When TbCo2Si2 (space group I4/mmm) is calculated with DFT-r2SCAN, the ΔHf is -0.77 eV/atom.
When the MgIrGa (101) surface (space group Pnma, #62) is calculated with RPBE, the RPBE E_ads(CO, molecular) is -1.93 eV.
Measurements on KHF2 (I4/mcm) find a formation enthalpy of -2.404 eV/atom (298.15 K). When KHF₂ (space group Pa3̄, #205) is calculated with r2SCAN+rVV10, the ΔHf is -2.44 eV/atom.
When KAg₂TaS₄ (space group I4̄2m, #121) is calculated with r2SCAN+rVV10, the ΔHf is -0.84 eV/atom.
We ran DFT-r2SCAN on the (001) surface of ZrGeTe (space group I4/mmm) and found that its workfunction is 4.78 eV.
When beryllium-doped BAs with a dopant concentration of 10^19.42 cm⁻³, annealed at 575 °C after growth at 775 °C, an anion share of 0.5 and a hydrogen partial pressure of 10^−3 bar is calculated with VASP (PBEsol with hybrid band edges), the log10 of the hole concentration in cm⁻³ is 19.42, the acceptor ionization energy is 0.0474 eV, the log₁₀(compensating charge density/cm⁻³) is 12.01 and the supersaturation in energy terms is 0.231 eV.
We ran r2SCAN+rVV10 on Ge2SeS (space group P21/m) and found that its mean atomic volume is 22.4 Å³/atom.
When Ba(BrO₃)₂ (space group Fdd2, #43) is calculated with DD-r2SCANH with spin-orbit coupling, the theoretical VBM–CBM gap is 8.16 eV.
Measurements on NbB2 (P6/mmm) find a formation enthalpy of -255.9 kJ/mol, or -0.8841 eV/atom (298 K, fluorine bomb calorimetry). We ran DFT-r2SCAN on AlB2-type NbB2 (space group P6/mmm) and found that its ΔHf is -0.75 eV/atom.
We ran DFT-HSE06 on VO2(NO3) (space group P21/m) and found that its theoretical minimum direct band gap is 3.10 eV.
We ran DFT-r2SCAN on RhPtGe (space group Pnma, #62) and found that its ΔHf is -0.43 eV/atom.
We ran RPBE on the CrMn₃NiSb₄ (001) surface (space group Pm, #6) and found that its ΔE_C (RPBE) is 3.16 eV, its RPBE Ead(CO) is -1.06 eV and its RPBE adsorption energy difference ΔE_C − ΔE_CO is 4.22 eV.
We ran DFT-r2SCAN on the Ta₂Os (110) surface (space group I4/mmm, #139) and found that its workfunction is 4.60 eV.
We ran r2SCAN+U on O3-NaCrO₂ and found that its ρ is 4.37 g cm⁻³.
We ran r2SCAN+rVV10 on the (0001) surface of CdGaI3 (space group P-31m) and found that its ionization potential (IP) is 4.97 eV.
In experiments on Tl4V2O7 (phase not stated), the density is 8.21 g/cm³ (292 K). We ran r2SCAN+rVV10 on Tl₄V₂O₇ (space group P3̄m1, #164) and found that its ρ is 7.45 g cm⁻³, its energy above the convex hull of competing phases is -22 meV/atom and its cohesive energy (E_coh) is 4.90 eV/atom.
We ran VASP (PBEsol with hybrid band edges) on WSe₂:Ta (N_Ta = 10^19.4 cm⁻³, T_growth = 1100 °C, anion share = 0.6) and found that its log10 of the hole concentration in cm⁻³ is 18.40, its acceptor ionization energy is 0.158 eV and its supersaturation in energy terms is -0.898 eV.
When Ge with 35% Si, doped with 10^20.12 cm⁻³ Ga and 10^20 cm⁻³ Sn, grown at 550 °C with 10^0 bar of hydrogen is calculated with our DFT code (r2SCAN), the log10 of the hole concentration in cm⁻³ is 20.12 and the supersaturation in energy terms is -0.0347 eV.
When ZrTi₂Si (space group I4̄, #82) is calculated with DFT-r2SCAN, the ΔHf is -0.50 eV/atom.
We ran DFT-r2SCAN on YMgGeCl (space group P3m1) and found that its ΔHf is -1.24 eV/atom.
When the O-bridged, F-terminated Si dimer (one F per Si atom) at a strain of +1% is calculated with VASP (PBE, initial state), the core-level shift (CLS) of O 1s is -0.26 eV and the Si(2p) core-electron binding energy shift at the right atom is 1.01 eV.
When NaSbF4 (space group P21/c) is calculated with r2SCAN+rVV10, the ΔHf is -2.72 eV/atom.
When CdTe, doped with 10^19.5 cm⁻³ Ag, grown at 900 °C with anion share 1 is calculated with HSE (33% exact exchange) defect energies in mass action, the log10 of the hole concentration in cm⁻³ is 18.89 and the log₁₀(compensating charge density/cm⁻³) is 18.62.
When SiO2: α-quartz with 1 Al, 1 N and 1 H added, and 2 O and 1 Si removed, in charge state +2, structure 5cc724 is calculated with our DFT code (PBEsol), the ΔE vs. initial structure is -1.72 eV.
We ran DFT-r2SCAN on BaPd2Ga2 (space group P21/c) and found that its ρ is 7.09 g cm⁻³, its energy above the convex hull of competing phases is -5 meV/atom, its cohesive energy (E_coh) is 3.92 eV/atom and its electronic DOS g(EF) is 0.41 per eV per atom.
When BaPtZn (space group P4/nmm, #129) (compare: structure) is calculated with BEEF-vdW against the same structure, the BEEF-vdW energy relative to the lower-energy structure reported in its trial is 67 meV/atom.
We ran DFT-r2SCAN on the Mg₂TiO₃ (101̄1) surface (space group P6₃/mmc, #194) (remark: may be polar) and found that its surface energy is 1.60 J/m2.
When RbAcMo₂O₈ (space group I4̄, #82) is calculated with DFT-HSE06, the theoretical VBM–CBM gap is 5.11 eV.
We ran DFT-r2SCAN on Na₃TbCl₆ (space group R3̄, #148) and found that its ρ is 2.72 g cm⁻³ and its energy above the convex hull of competing phases is 3 meV/atom.
We ran G0W0 with spin-orbit coupling on Na₂SO₃ (space group P3̄, #147) and found that its theoretical VBM–CBM gap is 8.48 eV.
When BaAlGe (space group P6̄m2, #187) is calculated with r2SCAN+rVV10, the mean atomic volume is 28.1 Å³/atom.
We ran DFT-r2SCAN on Rb2NaVO4 (space group P21/m) and found that its ΔHf is -2.38 eV/atom.